Simulation summary

Task: estimate the HSE06@PBE result for the (010) surface of ZrGeO4 [Cmmm] (13.5 Å film).
Answer: computed Eg 3.0 eV

Q: What does PBEsol+D3 give for the (111) surface of face-centered cubic gold (11.8 Å film) (remark: doubtful: it includes the strain energy of another functional's geometry)?
A: The surface formation energy is 2.0 J/m².
Experimentally, Au (Fm-3m) has a mean surface energy of 1.41 J/m² (near melting point).

Q: What does PET-OMat-S (machine-learned potential) give for dicobalt boride [I4/mcm]?
A: The volume per atom is 9 Å³/atom.
In the lab, Co2B (I4/mcm) shows a volume of 8.85 Å³/atom (diffraction).

Task: estimate the LAK result for the (112̄0) surface of ScCuS₂ [P3m1] (9.3 Å film).
Answer: CBM depth below vacuum 3.7 eV

Q: What does GGA-PBE give for MgCdAl₂In₂S₈ [Imm2]?
A: The volume per atom is 21 Å³/atom.

Q: What does DFT-LDA give for neutral Oᵢ in cadmium monoxide [P4₂/mnm] (32-atom cell, O-rich) (remark: doubtful: it includes the strain energy of another functional's geometry)?
A: The defect formation energy is 0.5 eV.

Q: What does DFT-LDA give for neutral Ga_P in CuPt-ordered Ga₂PAs (28-atom cell)?
A: The computed largest Eg near the Fermi energy is 0.644 eV and the computed energy separation between the highest filled and lowest empty states is 0.000 eV.
Measurements on undoped Ga2PAs (alloy, F-43m) find a band gap of 2.0 eV (300 K).

Q: What does SevenNet-0 (machine-learned potential) give for neutral Oᵢ in Au₇Cu [C2/m] (24-atom cell, Au-rich)?
A: The defect formation energy is -0.1 eV.

Q: What does GGA-PBEsol give for Ag3In [P-3m1]?
A: The D(E) averaged from about 0.2 eV below to about 0.2 eV above EF is 0.291 states/eV per atom and the Fermi-surface average of vF is 10.75 10⁵ m/s.

Task: estimate the GGA-PBEsol result for a neutral As vacancy in In3P2As [P3m1] (24-atom cell) (remark: doubtful: the moment doesn't fit the electron count, so bands are partly filled on this k-mesh).
Answer: M_tot per cell 0.553 Bohr magnetons and maximum atom-resolved spin moment 0.056 Bohr magnetons

Q: What does GGA-PBEsol give for the (112̄0) surface of hexagonal close-packed rhenium (9.7 Å film)?
A: The D(E) averaged from about 0.2 eV below to about 0.2 eV above EF is 0.706 states/eV per atom.

Q: What does GGA-PBEsol give for the (101̄0) surface of hafnium(IV) silicate [P6₃mc] (5.1 Å film)?
A: The surface formation energy is 0.4 J/m².

Q: What does HSEsol give for the (112̄0) surface of sodium yttrium tetrafluoride [R3̄m] (7.7 Å film)?
A: The computed Eg is 8.0 eV.

Q: What does PBE+D3(BJ) give for TaSeS [P3m1] (remark: doubtful: the cell and its end members may not have kept one structure)?
A: The alloy formation enthalpy from the P3̄m1 parent compounds TaSe₂ and TaS₂ is 3.382 meV per atom.

Task: estimate the PBEsol+D3 result for the (0001) surface of alpha-quartz silicon(IV) oxide (10.9 Å film).
Answer: ionization potential 8.4 eV
When SiO2 (amorphous) is measured, the ionisation energy is 9.4 eV.

Q: What does GGA-PBEsol give for a neutral Hf interstitial in epsilon-HfH2 [I4/mmm] (24-atom cell)?
A: The D(E) averaged from about 0.4 eV below to about 0.4 eV above EF is 0.247 states/eV per atom.

Q: What does HSE06 hybrid DFT give for N_C in a sheet of carbon (under +1.5% of biaxial strain in its plane, 5.56% N) (remark: doubtful: the k-mesh, or the interpolation on it, may be too coarse)?
A: The work function φ is 3.7 eV.

Task: estimate the rev-vdW-DF2 result for the (100) surface of In₃PAs₂ [I4̄m2] (6.4 Å film).
Answer: ionization potential 5.0 eV

Task: estimate the revPBE result for a neutral P-on-Ga antisite in GaAlP2 [Pmn21] (under +1.5% of biaxial strain in the (001) plane, 32-atom cell, from the pure elements) (remark: doubtful: it includes the strain energy of another functional's geometry).
Answer: defect formation energy 2.7 eV

Q: What does GGA-PBEsol give for neutral Cᵢ in MgY [P6̄m2] (24-atom cell, Mg-rich) (remark: doubtful: the cells may differ in a second way, such as a distortion that only some of them made, so their differences needn't come from the stated change)?
A: The defect formation energy is -0.5 eV.

Q: What does GGA-PBEsol give for neutral Vac_In (site 2 of 5) in In₅AlP₆ [P1] (24-atom cell, from the pure elements)?
A: The defect formation energy is 4.2 eV.

Task: estimate the GGA-PBE result for the (100) surface of Si₅C [Imm2] (5.3 Å film) (remark: doubtful: it includes the strain energy of another functional's geometry).
Answer: surface formation energy 1.4 J/m²

Task: estimate the GGA-PBE result for a neutral Te vacancy in a sheet of WSeTe (36-atom cell, from the pure elements) (remark: doubtful: it includes the strain energy of another functional's geometry).
Answer: defect formation energy 1.5 eV

Q: What does HSE06@PBE give for a two-dimensional structure of β-plumbous oxide (1 layer)?
A: The ionization potential is 5.7 eV.

Q: What does HSE06@PBE give for the (10-10) surface of 2H-SiC [P63mc] (13.4 Å film, hydrogen-capped)?
A: The computed Eg is 3.6 eV.
Measurements on bulk SiC (2H, P63mc) find a band gap of 3.3 eV (indirect).

Q: What does GGA-PBEsol give for the (010) surface of LuZr [Cm] (4.9 Å film)?
A: The work function φ is 3.1 eV.

Task: estimate the GGA-PBE result for the (112̄0) surface of PdCoOSe [R3m] (4.8 Å film).
Answer: surface formation energy 0.6 J/m²

Task: estimate the rev-vdW-DF2 result for a two-dimensional structure of HfZrS₄ [C2/m] (1 layer).
Answer: computed Eg 1.1 eV

Q: What does PBEsol+D3(BJ) give for tetragonal GeS2 [I-42d]?
A: The computed minimum direct band gap is 2.559 eV.

Task: estimate the r2SCAN meta-GGA result for LaIrSi₃ [I4mm].
Answer: D(E) averaged from about 0.2 eV below to about 0.2 eV above EF 0.301 states/eV per atom

Task: estimate the DFT-LDA result for WHfS₄ [P6̄m2] (remark: doubtful).
Answer: D(E) averaged from about 0.4 eV below to about 0.4 eV above EF 0.169 states/eV per atom

Q: What does GGA-PBEsol give for Sb_Si in diiron silicide [I4/mmm] (1 in 9)?
A: The unit-cell parameter a is 2.868 Å, the lattice parameter c is 8.053 Å, the mean dopant-site bond length (CN = 8) is 2.511 Å and the per-atom volume change ΔV/V0 is 6.350 %.